First-principles data

formula  space group  system  method  remark  result  observed
Sn2Ge3C  P3m1  -  HSE06  -  theoretical band gap 0.00 eV  -
cubic NaTaF6 (sodium hexafluorotantalate)  No. 225  +3% biaxial strain in the (111) plane, other dimensions held  PET-OMat-S+D3(BJ) (machine-learned potential)  -  E_strain 5.373 meV per atom; half-trace of the in-plane stress tensor (compression negative) 1.408 GPa  -
MnCuCo4Sn2  P4/mmm  -  HISS  doubtful: it relaxed to a cell whose proportions differ from the given one's by over 8%  net magnetization 1.41 μ_B/atom  -
monoclinic Ag2P2O7  No. 12  -  MACE-MPA-0 (machine-learned potential)  -  lowest Γ-point phonon frequency excluding acoustic modes (imaginary reported as negative) 19.10 cm-1  -
orthorhombic GaInO3  No. 36  +1% biaxial strain in the (010) plane  LDA  -  theoretical band gap 1.54 eV  unstrained GaInO3 (β-Ga2O3 type, C2/m): band gap 3.3 eV (approximate)
Ti2WRu4Co  C2/m  -  r2SCAN  -  electronic DOS in a window of about ±0.2 eV centered on the Fermi energy 1.227 states/eV per atom  -
tetragonal MnKAgTe2  No. 119  -  PBEsol  -  volume per atom 28.0 Å^3/atom  -
MnBiO3  Pm-3m  -  LDA (VWN)  -  net magnetization 0.72 μ_B/atom  MnBiO3 (perovskite): saturation moment per atom 0.72 μB
triclinic C20H17ClN2O4  No. 1  -  HSE06+D3  doubtful  directionally averaged hole effective mass (harmonic mean) 7.045 m₀  -
monoclinic CaBa2B2Se6  No. 12  -  N12  -  electron effective mass m* 0.86 m₀  -
tetragonal RuCs2Cl2Br4  No. 139  -  SevenNet-0 (machine-learned potential)  doubtful: it relaxed to a cell whose proportions differ from the given one's by over 8%  Hill-averaged shear modulus GH 2.08 GPa; Young's modulus (Voigt–Reuss–Hill average) 5.76 GPa; second-order elastic constant C11 11.00 GPa; second-order elastic constant C12 5.55 GPa; second-order elastic constant C13 7.59 GPa; second-order elastic constant C33 12.07 GPa  -
CrAsS4  C2/m  started as C2/m (form 1)  TASK  -  net magnetization 0.50 μ_B/atom  -
orthorhombic Bi4Sc5Te  No. 71  -  PBEsol  -  electronic DOS in a window of about ±0.2 eV centered on the Fermi energy 0.308 states/eV per atom  -
orthorhombic PtSrO3  No. 63  -  r2SCAN  doubtful  directionally averaged hole effective mass (harmonic mean) 1.929 m₀  -
cubic SnCoIn2  No. 216  -  r2SCAN  -  density 8.283 g cm⁻³; mean NN distance 2.982 Å; length of lattice vector a 6.887 Å; average distance from the In site to its 8 nearest neighbors 2.982 Å  -
orthorhombic ordered Hf0.5Ti0.5WSi  No. 38  -  PBEsol+DMFT  -  largest long-lived d-shell local moment in the paramagnetic state 0.121 μB; largest instantaneous d-electron local moment 1.598 μB; quasiparticle mass enhancement 1.050  -
hexagonal Ru6TiGe6  No. 191  -  HSE06  -  theoretical band gap 0.00 eV  -
MgMnZn2N  P4/mmm  -  PBEsol  not the ground state  electronic DOS in a window of about ±0.2 eV centered on the Fermi energy 0.479 states/eV per atom; spin polarization near EF -40.31 %; largest local magnetic moment (spin contribution) 2.747 μB; MAE per atom (> 0 for easy axis) 0.001 meV per atom; magnetocrystalline anisotropy energy density (positive for an easy axis) 0.017 MJ/m³; orbital moment of the most magnetic element 0.033 μB  -
tetragonal SnMgNa2S4  No. 121  -  PET-MAD-S 1.6+D3(BJ) (machine-learned potential)  -  volume per atom 21.0 Å^3/atom  -
trigonal PtSSe  No. 156  at 3 GPa  r²SCAN+D3(BJ)  -  volume per atom 18.3 Å^3/atom  -
orthorhombic Ni2Mn3Cr  No. 38  +1.6% biaxial strain in the (001) plane  r2SCAN  -  power reflection coefficient at 589 nm 71.72 %; refractive index at 589 nm 3.844; extinction coefficient at 589 nm 5.559; refractive index at 193 nm 0.870; extinction coefficient at 193 nm 2.158  -
CsH3Zn2S2O10  C2/m  -  HSE06+BSE  -  ground-state direct-exciton binding energy 1.056 eV; 589 nm refractive index with excitonic contributions included 1.680  -
orthorhombic MgTiO3 (magnesium metatitanate)  No. 63  -  r2SCAN  -  compression modulus 185 GPa  MgTiO3 (R-3): bulk modulus 161 GPa (single crystal, high-pressure single-crystal X-ray diffraction)
Sc2TiIn  P4/mmm  -  HSE06  -  θD^el 348.6 K  -